SCAN gives LaLuO3 (space group P3m1) (-2.4% biaxial strain in the (0001) plane, other dimensions held) a computed band gap of 4.65 eV. As measured, LaLuO3 (Pnma) has an optical gap of 5.6 eV (at an unstated temperature, on a single crystal).
HSE06@PBE gives SnGeSiN4 (space group Pm) a computed band gap of 2.83 eV.
DFT-PBEsol predicts that Sn2SiGeO8 (space group P1) has a computed band gap of 2.59 eV.
DFT-PBE gives InScN2 (space group P4/mmm) a computed band gap of 0.39 eV.
DFT-HSE06 predicts that Pb2ZrTiO6 (space group Pmm2) (+1.2% biaxial strain in the (010) plane) has a computed band gap of 3.71 eV.
DFT-PBEsol predicts that WMoSe4 (space group P-6m2) has a computed band gap of 0.86 eV. When Mo0.5W0.5Se2 (monolayer, P63/mmc) is measured, the optical gap is 1.57 eV (monolayer, 300 K, photoluminescence).
PBEsol+SOC predicts that CdLaGe (space group P-6m2) has a computed band gap of 0.00 eV.
PBE0 predicts that BaFCl (space group F-43m) has a computed band gap of 8.54 eV.
WC predicts that CoO (space group P4_2/mmc) has a computed band gap of 0.00 eV.
DFT-PBE predicts that LaTm (space group P-6m2) (sheared by +2.25% between the [1-100] and [11-20] axes) has a computed band gap of 0.00 eV.
DFT-r2SCAN predicts that AlGaSb2 (space group Cm) has a computed band gap of 0.69 eV.
B3LYP gives ScBN2 (space group Pna2_1) a computed band gap of 3.42 eV.